Ti5V7 in P-3m1, (10-10) surface, 12.9 Å film | HSE06 hybrid DFT | density of states within about 0.2 eV of the Fermi level 0.992 states/eV per atom
Pd2B in Pnnm, Au substituting for Pd, 1 in 16 | HSE06 hybrid DFT | density of states within about 0.4 eV of the Fermi level 0.209 states/eV per atom
MnBiO4 in Cmmm, Cd substituting for Mn, 1 in 4 | OFR2 (remark: doubtful: it includes the strain energy of another functional's geometry) | substitution energy 2.7 eV
K2PdNiH6 in P-3m1, (11-20) surface, 5.6 Å film | DFT (PBEsol) | ionization energy 2.1 eV
CaZr5N6 in C2/m | HSE06 hybrid DFT (remark: doubtful: it includes the strain energy of another functional's geometry) | formation energy -1.8 eV/atom
tetragonal ScRh2NiB in P4/mmm, Co at the Rh position (Co_Rh), 1 of 12 replaced | r2SCAN+rVV10 | density of states within about 0.4 eV of the Fermi level 0.175 states/eV per atom
cubic Cs2AgBiBr6 in Fm-3m | r2SCAN meta-GGA | lattice constant a 11.34 Å | density 4.838 g/cm³ | mean distance to the nearest neighbour 3.056 Å | mean distance from Br to its 2 nearest neighbours 2.835 Å; vs experiment: a = 11.27 Å (cubic double perovskite, single crystal, single-crystal X-ray diffraction)
rhombohedral AuCoO2 in R-3m, (11-20)-oriented surface, 10.0 Å slab | HISS | electron affinity 3.9 eV
tetragonal Nb2PtPd9 in P4/mmm, neutral antisite Pt on the Nb sublattice (Pt_Nb), 24-atom simulation cell, with respect to the elemental phases | r2SCAN+SOC (remark: doubtful: it includes the strain energy of another functional's geometry) | formation energy 1.4 eV
orthorhombic Cu2O in Cmcm | r2SCAN meta-GGA | theoretical band gap 0.7 eV; vs experiment: Cu2O (phase not stated): band gap = 2.17 eV (2 K, direct, dipole-forbidden; yellow exciton series limit, exciton absorption spectrum)
orthorhombic NaC in Immm, Mg at the Na position (Mg_Na), 1 of 16 replaced | r2SCAN meta-GGA | theoretical widest gap near the Fermi level 3.518 eV | theoretical gap between filled and empty levels 0.000 eV
orthorhombic ordered In0.8Al0.2P0.4Sb0.6 in Imm2, (010)-oriented surface, 8.8 Å slab | HSE06 hybrid DFT | theoretical band gap 1.0 eV
monoclinic Y5HfN6 in C2/m | PET-OMAD-S (machine-learned potential) (remark: without LO-TO splitting) | highest zone-center phonon frequency 582 cm-1
CdGePAs in Cc | SevenNet-0 (machine-learned potential) | volume 25 Å³/atom
InAu3Sn in Pmmn, (100) surface, 11.1 Å film | GAM | work function 4.1 eV
tetragonal Mg4GaSn3 in P4/mmm, neutral Sn vacancy (V_Sn) (site 1 of 2), 32-atom simulation cell, with respect to the elemental phases | PET-OMat-S (machine-learned potential) | formation energy 0.3 eV
WSTe, sheet | r2SCAN+rVV10 | ionization energy 5.2 eV
Ti3V3Pb2O in P1 | r2SCAN-L | theoretical band gap 0.0 eV
orthorhombic HfNbTi2O8 in Immm, neutral O vacancy (V_O) (next to 1 Nb and 2 Ti), 36-atom simulation cell, with respect to the elemental phases | DFT (PBEsol) (remark: doubtful) | formation energy 5.8 eV
Mg2Hg2Te3Se in Pm | GLLB-SC | hole mass (harmonic mean over directions) 0.449 m_e
triclinic Cs4In2S5 in P-1, Rb at the Cs position (Rb_Cs) (3-fold site), 1 of 16 replaced | PBEsol+D3(BJ) (remark: doubtful: it includes the strain energy of another functional's geometry) | substitution energy 0.2 eV
monoclinic ordered Sc0.75Ga0.25N in C2/m, (010)-oriented surface, 6.2 Å slab | HSE06 hybrid DFT | theoretical smallest direct gap 2.551 eV
hexagonal Ta3AsP2 in P-6m2, (11-20)-oriented surface, 5.0 Å slab | DFT (PBEsol) | density of states within about 0.2 eV of the Fermi level 0.803 states/eV per atom
rhombohedral KBiSeTe in R3m, (11-20)-oriented surface, 6.6 Å slab | HISS+SOC | theoretical band gap 1.0 eV
monoclinic La2W3O12 in C2/c, Cr at the W position (Cr_W) (4-fold site), 1 of 6 replaced | DFT (PBEsol) | substitution energy 1.6 eV
orthorhombic Ag2In3Bi in Fmm2 | r2SCAN meta-GGA | lattice constant a 5.770 Å | lattice constant b 9.961 Å | lattice constant c 9.913 Å | density 8.966 g/cm³ | mean distance to the nearest neighbour 2.964 Å | shortest distance between two atoms 2.885 Å
cubic IrO2 in Pa-3, N at the O position (N_O), 1 of 16 replaced | DFT (PBEsol) | density of states within about 0.4 eV of the Fermi level 0.544 states/eV per atom
LaIrRhAs2 in P4/nmm | MACE-MPA-0 (machine-learned potential) (remark: without LO-TO splitting) | highest zone-center phonon frequency 193 cm-1
trigonal Au2In6Sn in P-3m1, (10-10)-oriented surface, 4.0 Å slab | HSE06 hybrid DFT | theoretical band gap 0.0 eV
TeAsI in P21/m, sheet, 3 layers | HSE06+D3 | mean distance to the nearest neighbour 2.800 Å | height between the outermost atoms 17.83 Å | mean spacing of the layers 7.008 Å
Ba2HfOS3 in Immm | HISS | theoretical widest gap near the Fermi level 3.081 eV | theoretical gap between filled and empty levels 3.081 eV
rhombohedral Y2VIr3 in R-3m, neutral antisite Y on the Ir sublattice (Y_Ir), 24-atom simulation cell, with respect to the elemental phases | SevenNet-0 (machine-learned potential) | formation energy 2.6 eV